compound	space group	case	method	remark	result	observed
NaLaTi2O6	P4/mmm	+0.8% uniaxial strain along [110]	PET-OMAD-S+D3(BJ) (machine-learned potential)	-	mean atomic volume 11.4 Å3/atom	-
tetragonal Ti₂Co₃Al₃	P-4m2	-	PET-OMat-S (machine-learned potential)	-	elastic stiffness coefficient c44 82.60 GPa; VRH Poisson's ratio 0.341	-
Cu3Au-type Pt₃Sn	-	at 8 GPa	r2SCAN meta-GGA	-	mean atomic volume 15.9 Å3/atom	Pt3Sn (Pm-3m) at ambient pressure: volume = 16.00 Å³/atom (diffraction)
tetragonal Mn₄CoP	P4/mcc	-	MACE-MPA-0 (machine-learned potential)	-	mean atomic volume 11.1 Å3/atom	-
CsAgMoS4	F-43m	-	HSEsol	-	theoretical direct band gap 2.610 eV	-
Cs2PbO3	Cmcm	+3% biaxial strain in the (001) plane	DFT (PBEsol)	-	mean atomic volume 23.2 Å3/atom	-
hexagonal WC	P-6m2	+0.5% biaxial strain in the (0001) plane	DFT (PBE)	-	cell length a 2.939 Å; lattice parameter c 2.845 Å; crystal density 15.28 g cm⁻³; mean distance to the closest neighbouring atom 2.214 Å; shortest W nearest-neighbour distance 2.214 Å; d_max from W to its first coordination shell 2.214 Å	unstrained WC (P-6m2): density = 15.65 g/cm³ (powder); unstrained WC (δ-WC, hexagonal, P-6m2): a = 2.906, c = 2.839 Å (298 K)
Al4PAs2Sb	Pm	-1.5% biaxial strain in the (010) plane	DFT (PBEsol)	-	theoretical electronic band gap 0.80 eV	-
orthorhombic TaCrN₂	Pmm2	-	DFT (PBE)	-	mean atomic volume 9.6 Å3/atom	-
monoclinic InTe	C2/m	at 1.5 GPa	PBE+D3(BJ)	-	theoretical electronic band gap 0.00 eV	InTe (I4/mcm) at ambient pressure: band gap = 0.22 eV (polycrystal, optical absorption)
ZrTe2	P-3m1	-	r2SCAN+rVV10	-	mean atomic volume 31.0 Å3/atom	-
monoclinic PdNi₇	C2/m	-	DFT-LDA	doubtful: it includes the strain energy of another functional's geometry	formation energy per atom 0.04 eV atom⁻¹	-